Calculated properties

| Formula | Symmetry | System | Method | Remark | Result | expt. |
|---|---|---|---|---|---|---|
| bare Mo(110) | - | reaction Mo(CO)6 → Mo(CO)5* + CO* at a full inhibitor layer of butanoic acid (bound by nPrCOOH → C4H7O* + O* + ½ H2; 3.9 per nm²), 1.54 nm² cell | r2SCAN+rVV10 | not checked against measurements; the inhibitors move aside, over an unknown barrier | ΔE_rxn (separated reactants → adsorbed products) -0.14 eV | - |
| TiN(111) with NH adsorbed at full coverage in the would-be N positions of the next layer | - | reaction N-H* + RuO4 → N-RuO3(OH)*, cell footprint 0.93 nm², gas pressure set to 10 Pa | transition-state theory on rev-vdW-DF2//r2SCAN+rVV10 | this method missed its lab check on sticking probabilities; a structure isn't fully relaxed; includes a rearrangement of the surface | Arrhenius activation energy at 250 °C, relative to the adsorbed state 0.81 eV; log10(k/s⁻¹) from the adsorbed state at 250 °C 4.4; log10(r_fwd / s⁻¹) per site at 250 °C, reverse reaction neglected 4.0 | - |
| IrI⁻ + CO⁺ ion-pair channel of gas-phase IrI(CO) under electron impact | - | - | B2GP-PLYP-D3(BJ)//ωB97X-D3(BJ) | not checked against measurements; a ground state's spin is unsure | Eth (thermochemical, 0 K) 14.62 eV | - |
| hydrogenated amorphous silicon carbonitride (SiCN:H) with 21% H (modelled as Si46N32C26H28) | - | one Ar atom, at one cell's bottleneck, in a ring of 11 Si, 5 C and 6 N atoms, centred 1.69 Å from the nearest atom of the undisturbed glass, closest contact Ar to H 2.24 Å | r2SCAN+rVV10 | the glass is a bond-switching model | jump length across the barrier 4.8 Å; maximum host-atom displacement between the endpoints of the migration step 0.2 Å; hopping barrier for that one jump from its shallower minimum, using coarser settings 0.75 eV; single-hop migration barrier from the deeper site (coarser settings) 0.85 eV | - |
| α-cristobalite SiO2(101) with 4.9 single silanols per nm² | - | band of the O-H stretch of OH bonded to Si (2 modes per cell) at the reacting site before the step O-H* + InMe3 → O-InMe2* + CH4, 1.6 nm² cell | rev-vdW-DF2 | not checked against measurements | IIR per cell (E ⊥ surface) 6.0 km/mol | - |
| gaseous ScF | - | name: scandium monofluoride | B2GP-PLYP-D3(BJ)//ωB97X-D3(BJ) | not checked against measurements; not a one-electron transition, so may not be a spectrum's first strong band | ionisation energy (vertical) 6.56 eV | - |
| LuRuB₂ | Pnma, no. 62 | lattice parameters b < a < c | r²SCAN | - | length of lattice vector a 5.788 Å; unit-cell edge length b 5.236 Å; c-axis lattice parameter 6.261 Å | a = 5.809, b = 5.229, c = 6.284 Å (diffraction, on the paper's own axes) |
| ordered In₀.₁₂₅Al₀.₈₇₅N | Cm, no. 8 | Ru-on-In substitution, atomically ordered alloy | DD-RSH-CAM | - | emission bandwidth at 300 K for hole capture by a center of charge 0 0.62 eV | - |
| amorphous HfO2 with 6.7 OH per nm² | - | reaction [C5H7O2]* + Ru(EtCp)2 → EtCp* + [C5H7O2]Ru(EtCp)* (Ru(EtCp)2 = bis(ethylcyclopentadienyl)ruthenium) at a full inhibitor layer of acetylacetone (enol) (bound by Hacac + OH* → C5H7O2* + H2O; 3.3 per nm²), 1.19 nm² cell, gas at 10 Pa | transition-state theory on HSE06-D3(BJ)//r2SCAN+rVV10 | not checked against measurements; crowded by its periodic images; from a constrained structure, not a true saddle; one patch of a glass that a learned potential made; the final products' energy is unknown; with estimated vibrations | log10(r_net / s⁻¹) per site at 150 °C, competing reactions neglected -49.8; log10(r_net / s⁻¹) per site at 250 °C, competing reactions neglected -40.6; log10(r_net / s⁻¹) per site at 350 °C, competing reactions neglected -34.4 | - |
| indium gallium zinc oxide (ZnInGaO₄) | R3m, no. 160 | F in an interstitial position | DD-RSH-CAM | a lower state may be missing; the host's gap may be too wide; this method missed its lab check | (+1/0) donor level above the valence band 1.86 eV; (+1/0) donor level below the conduction band 2.60 eV; (0/−1) acceptor level above the valence band 2.29 eV; (0/−1) acceptor level below the conduction band 2.17 eV | - |
| gas-phase reaction Ir(hfac)(cod) + H2 → IrH(cod) + Hhfac | - | cod: 1,5-cyclooctadiene, hfac: hexafluoroacetylacetonato | ωB97M(2)//PBE0-D3(BJ) | not checked against measurements | reaction enthalpy at 298 K 223.3 kJ mol⁻¹ | - |
| I atom transfer from adsorbed SiH₂I to the Si-terminated NiSi₂(111) surface, leaving SiH₂* | - | - | optB88-vdW//rev-vdW-DF2 | the same calculation in rev-vdW-DF2 missed its lab check; no saddle, as the path falls straight to the products | Ea along the proposed path (from the adsorbed reactant) 0.48 eV | - |
| gas-phase dissociation RhMe → Rh + CH3 | - | - | CCSD(T)//ωB97X-D3(BJ) | not checked against measurements; a ground state's spin is unsure; an atom's spin-orbit lowering may be too small | D_0 2.37 eV | - |
| the gas-phase dissociation SnH(OMe)2 → SnH(OMe) + OCH3 | - | - | CCSD(T)//ωB97X-D3(BJ) | not checked against measurements | D_0 1.80 eV | - |
| Mo_3 cluster adsorbed on Ru(0001) | - | best structure from the search, no reaction with the substrate | RPBE | the same calculation in r2SCAN+rVV10 missed its lab check | −E_form per atom of the adsorbed cluster, relative to isolated adatoms (positive = stable) 0.00 eV; single-atom removal energy, referenced to an isolated adatom on the surface 0.19 eV; ΔE per atom relative to bulk metal 0.85 eV; Eb/n relative to isolated gas-phase atoms (positive = bound) 4.80 eV | - |
| (110) face of GaAs with no adsorbed species | - | recoil ejection of As from the surface, outward normal impulse on an outermost arsenic atom bound to the surface via 3 gallium neighbors, recoil energy 7.916 eV, one trajectory in a 1.35 nm² simulation cell at 0 K | r2SCAN molecular dynamics | - | backward pull on the As atom 13.18 fs into the trajectory 2.81 eV/Å; backward pull on the As atom 24.25 fs into the trajectory 3.60 eV/Å; backward pull on the As atom 39.73 fs into the trajectory 3.14 eV/Å; backward pull on the As atom 58.73 fs into the trajectory 2.57 eV/Å; backward pull on the As atom 81.86 fs into the trajectory 1.67 eV/Å; backward pull on the As atom 109.38 fs into the trajectory 0.94 eV/Å | - |
| *Al(CH₃)Br₂ → *AlBr₂ + *CH₃ on the Al-terminated (110) facet of Al₃Ta | - | - | optB88-vdW//rev-vdW-DF2 | this method puts whole depositions too far uphill | reaction energy with each species adsorbed separately 0.57 eV | - |
| gaseous GaMe2(OMe) | - | name: methoxodimethylgallium | ωB97M-V//ωB97X-D3(BJ) | - | O 2p AO contribution to the ionized MO (vertical ionization) 63 %; C 2p AO contribution to the ionized MO (vertical ionization) 18 %; H 1s AO contribution to the ionized MO (vertical ionization) 12 %; r_rms of the orbital vacated on vertical ionisation 1.7 Å | - |
| adsorbed Cu5 cluster on Si₀.₅Ge₀.₅(100)-(2×1) with the dangling bond of each surface dimer atom saturated by one H | - | best structure from the search, no reaction with the substrate | r2SCAN+rVV10 | this method missed its lab check; an atom lies within the surface; includes the cost of raising sunken adatoms to the surface; rests on an intact structure that is metastable against reacting with the surface | −E_form per atom of the adsorbed cluster, relative to isolated adatoms (positive = stable) 0.68 eV; single-atom removal energy, referenced to an isolated adatom on the surface 1.01 eV | - |
| Os | P63/mmc | O trapped at a vacancy, vacancies in equilibrium, under 1 bar each of H2O and H2, if no compound forms | r2SCAN+rVV10 on rescaled r2SCAN geometries | not checked against measurements | log10 of the oxygen solubility (atoms per host atom) at 100 °C -65.0; log10 of the oxygen solubility (atoms per host atom) at 400 °C -36.9; log10 of the oxygen solubility (atoms per host atom) at 800 °C -23.7 | - |
| Ru(EtCp)2 adsorbed on bare bixbyite In2O3(111) | - | associative (non-dissociative) adsorption at 0.56 nm⁻² | r2SCAN+rVV10 | not checked against measurements | adsorption energy E_ads (negative = exothermic) -1.39 eV | - |
| wurtzite GaN with 33.3% Sc on the cation sublattice | - | (0001) film, -2% biaxial strain, one Ga₃₂Sc₁₆N₄₈ SQS | r2SCAN+rVV10 | not checked against measurements | longitudinal wave velocity along the c axis at constant electric displacement 7.52 km/s | - |
| amorphous In-Ga oxide (In:Ga = 1:2) | - | O vacancy holding one H (charge 0; as H on metal; the missing O was bonded to 2 In and 1 Ga; nearest metals Ga at 1.8 Å, In at 2.2 Å, In at 2.3 Å, Ga at 3.0 Å and Ga at 3.4 Å) | r²SCAN | not checked against measurements; a learned potential made the glass; this form is never the stable one in HSE06 | RMS field spread σB of the whole In, Ga and H EPR hyperfine pattern about its center of gravity 779.9 mT; standard deviation of the full EPR spectrum due to In, Ga and H hyperfine splittings excluding the largest-contributing nucleus 15.4 mT; effective fraction of the ~180-atom cell over which the spin is delocalised (participation ratio) 0.020 | - |
| vapor-phase conversion of AlF₃ and CH₃ into AlF₂ and CH₃F by an abstraction mechanism | - | - | ωB97X-D3(BJ) | - | change in entropy from reactants to products at 298 K and 1 bar 15.0 J/(mol K); zero-point vibrational energy contribution to the heat of reaction 16.7 kJ mol⁻¹ | - |